First-principles data

compound & space group & measured & functional & remark & computed band gap [eV] \\
\hline
Y$_{12}$Ni$_{5}$Al$_{2}$ intermetallic & Imm2 & - & DFT (r2SCAN) & - & 0.0 \\
Sr3Tb2Si3O12 & Pnma & - & DFT (r2SCAN) & 4f levels left out & 5.2 \\
Bi$_{2}$Ge$_{3}$Te$_{6}$ & R$\bar{3}$m & band gap = 0.24 eV (0 K, intrinsic conductivity against temperature) & evGW0 & - & 0.9 \\
CaAl2S4 & I-4 & CaAl2S4 (Fddd): optical gap = 4.83 eV (at 13 K, by optical absorption, on a single crystal) & DFT (PBE) & - & 4.0 \\
LiMgPS4 & I-4 & - & r2SCAN+rVV10 & - & 3.0 \\
ThPtGe & F-43m & - & DFT (r2SCAN) & - & 0.3 \\
Ba3AsI3 & Pmmm & - & hybrid DFT (HSE06) & - & 1.8 \\
N2S6O3 & P1 & - & PBE+D3 & - & 1.0 \\
potassium actinium chloride (K$_{4}$Ac$_{7}$Cl$_{25}$) & Pm & - & HSEsol & - & 5.8 \\
CaGeSiO5 & C2/c & - & hybrid DFT (HSE06) & - & 5.7 \\
rubidium chromium selenide (RbCr$_{5}$Se$_{8}$) & P2/m & - & DFT (r2SCAN) & - & 0.1 \\
strontium calcium lead oxide (SrCaPb$_{2}$O$_{6}$) & Pmn2$_{1}$ & - & DD-r2SCANH with spin-orbit coupling & - & 2.0 \\
CsOH & Pnma & - & r2SCAN+rVV10 & - & 4.4 \\
Au$_{7}$P$_{10}$I & P$\bar{6}$2m & - & DFT (r2SCAN) & - & 0.7 \\
lithium platinum hydride (Li$_{2}$PtH$_{2}$) & Immm & - & hybrid DFT (HSE06) & - & 0.0 \\
thorium vanadium boride (ThVB$_{4}$) & Cmmm & - & hybrid DFT (HSE06) & - & 0.0 \\
HgCrO4 & Cmcm & - & r2SCAN+U & - & 1.8 \\
beryllium aluminum telluride (BeAl$_{2}$Te$_{4}$) & I$\bar{4}$ & - & HSEsol & - & 2.3 \\
potassium lanthanum mercury oxide (KLaHg$_{2}$O$_{4}$) & C2/m & - & hybrid DFT (HSE06) & - & 4.1 \\
barium iron ruthenium oxide (Ba$_{2}$FeRuO$_{6}$) & C2/m & - & PBE+U & - & 0.6 \\
ThMg2 & I4/mmm & - & DFT (r2SCAN) & - & 0.0 \\
lithium niobium nitride (LiNbN$_{2}$) & R$\bar{3}$m & - & DFT (r2SCAN) & - & 1.2 \\
barium strontium silver phosphide (BaSr$_{2}$Ag$_{3}$P$_{3}$) & P6$_{3}$22 & - & hybrid DFT (HSE06) & - & 0.9 \\
cesium beryllium fluoride (CsBeF$_{3}$) & Pnma & - & hybrid DFT (HSE06) & - & 8.7 \\
Mg2Ir & I4/mmm & - & DFT (PBE) & - & 0.0 \\
Au$_{2}$SiS$_{4}$ & C2/m & - & hybrid DFT (HSE06) & - & 1.4 \\
copper nickel fluoride (CuNi$_{2}$F$_{6}$) & P4$_{2}$/mnm & - & hybrid DFT (HSE06) & - & 3.9 \\
Rb$_{3}$MoI$_{3}$Br$_{3}$ & R3c & - & hybrid DFT (HSE06) & - & 3.5 \\
strontium calcium bromide (SrCa$_{2}$Br$_{6}$) & Pbcn & - & HSE06 with spin-orbit coupling & - & 5.8 \\
ordered GeSe$_{0.5}$S$_{0.5}$ & Pm & GeSe0.5S0.5 (alloy, Pnma): band gap = 1.28 eV (optical absorption) & r2SCAN+D4 & - & 0.4 \\
La$_{3}$Bi$_{5}$O$_{8}$Te$_{4}$ & P4mm & - & hybrid DFT (HSE06) & - & 0.5 \\
cesium cerium copper sulfide (CsCeCuS$_{3}$) & Cmcm & - & hybrid DFT (HSE06) & - & 1.8 \\